DFT results

Within mBEEF, CuAl2-type diiron boride is found to have a density of states within about 0.4 eV of the Fermi energy of 0.483 states/eV per atom, a spin polarization near the Fermi level of -42.29 % and a largest local magnetic moment (spin contribution) of 2.403 Bohr magnetons. As measured, it has an ordered moment of 1.9 μB (tetragonal CuAl2-type, for Fe).

Within DFT (r2SCAN), Ti2Mo5 intermetallic in R-3m is found to have a density of states within about 0.4 eV of the Fermi energy of 0.772 states/eV per atom.

A Sc_{Y} center in Mg6YTi intermetallic in P4/mmm (1 out of 4) was studied in hybrid DFT (HSE06), where its density of states within about 0.4 eV of the Fermi energy equals 0.479 states/eV per atom, its spin polarization near the Fermi level equals -10.72 %, its total magnetic moment per cell equals 10.57 Bohr magnetons and its largest local magnetic moment (spin contribution) equals 1.858 Bohr magnetons.

AgZn2MnS4 (silver zinc manganese sulfide) in I-42m was studied in DFT (LDA), where its density of states within about 0.4 eV of the Fermi energy equals 0.284 states/eV per atom, its spin polarization near the Fermi level equals 98.36 % and its largest local magnetic moment (spin contribution) equals 3.598 Bohr magnetons.